Simulation summary

crystal; space group; case; functional; V/N [Å3/atom]; observed
MgBeSe2; P-4m2; -; r2SCAN; 21.5; -
Fe8Co2AlSn; I4/mmm; -; PET-OMat-S (machine-learned potential); 12.2; -
ZnMg5Se6; No. 8; -; r2SCAN; 25.7; -
Mg3GeO; No. 221; -; r2SCAN0; 14.5; -
rhombohedral AlLaO3; -; -3% biaxial strain in the (0001) plane; vdW-DF-cx; 10.4; unstrained AlLaO3 (R-3c): volume = 10.85 Å³/atom (diffraction)
GaPdNb; No. 187; -; PET-OMat-S (machine-learned potential); 16.1; -
PbCsSbBr6; No. 149; -; PBEsol; 42.8; -
GaSbO3; No. 160; at 1.5 GPa; PBEsol; 12.3; -